C4H12BrP (P63mc): theory against experiment

Volume
- calculated, r2SCAN+rVV10: 11.28 Å³/atom
- experiment: 11.90 Å³/atom (295 K, diffraction)